First-principles data

crystal  space group  method  length of lattice vector a [angstrom]  unit cell dimension c [angstrom]  observed
VCo3  P63/mmc  r²SCAN0  5.233  12.946  a = 5.032, c = 12.27 Å (diffraction)